First-principles data

| Crystal | Symmetry | System | Theory | Remark | Result | expt. |
|---|---|---|---|---|---|---|
| Mg3Cd2Se5 | I-4m2 | on the lattice of Mg3Hg2Se5 | HLE17 | - | calculated direct band gap 2.415 eV | - |
| Zr2Ir3Cd2 | R-3m | +2.4% uniaxial strain along [1-100], other dimensions held | r²SCAN+SOC | - | calculated band gap 0.00 eV | - |
| Ba2La4SO7 | R3m | +4.5% biaxial strain in the (0001) plane | PBEsol | - | volume per atom 22.2 A^3/atom | - |
| AgCd2GaTe4 | Pmn21 | - | SG4 | - | calculated direct band gap 0.584 eV | - |
| Cd3HgZn2Te6 | Cm | +1% biaxial strain in the (100) plane | r2SCAN | - | strain energy Es 0.943 meV/atom; average in-plane stress (σxx + σyy)/2 (tensile > 0) 0.455 GPa | - |
| Ta2W4Nb | R-3m | - | PET-OMat-S (machine-learned potential) | - | ΔHf -0.07 eV/atom | - |
| SbRh3 | Pm-3m, No. 221 | (001) biaxial strain, ε = +1.2% | r2SCAN | without LO-TO splitting | highest optical phonon frequency at Γ 227 cm⁻¹ | - |
| FePtAl2 | P4/mmm, No. 123 | - | MACE-MPA-0 (machine-learned potential) | - | elastic stiffness coefficient c44 111.4 GPa; Poisson's ratio from the Hill-averaged bulk and shear moduli 0.326; longitudinal sound velocity vl (polycrystalline) 5.845 km s⁻¹; transverse sound velocity vt of the polycrystalline aggregate 2.968 km s⁻¹; Debye temperature derived from elastic moduli 422.0 K | - |
| Zr2Sn3S4Se6 | P3m1, No. 156 | - | rVV10 | - | K0 36 GPa | - |
| ordered CdSe0.25Te0.75 | Pm, No. 6 | - | PET-OMat-S (machine-learned potential) | without LO-TO splitting | highest optical phonon frequency at Γ 161 cm⁻¹ | - |
| PdPtNi2 | P4/mmm, No. 123 | - | LDA | - | magnetization M 0.37 μB per atom | - |
| TaRh3 | R-3m | - | HSE06 | - | volume per atom 14.2 A^3/atom | TaRh3 (Pm-3m): volume 14.38 Å³/atom (diffraction) |
| Zr4RuCu | Cmmm, No. 65 | - | LDA | - | ΔHf -0.28 eV/atom | - |
| CaCu2Se2 | P-3m1, No. 164 | - | LDA | doubtful | direction-averaged optical dielectric constant 10.25; direction-averaged n(0) 3.201 | - |
| In2Si2S3O3 | P1, No. 1 | +2% strain applied along the [001] axis | r2SCAN | - | strain energy Es 2.068 meV/atom; tension-positive uniaxial stress 1.919 GPa | - |
| In3Te4 | R-3m, No. 166 | under uniaxial strain of +1.5% in the [1-100] direction, other dimensions fixed | HSE06+D3(BJ) | - | calculated band gap 0.00 eV | - |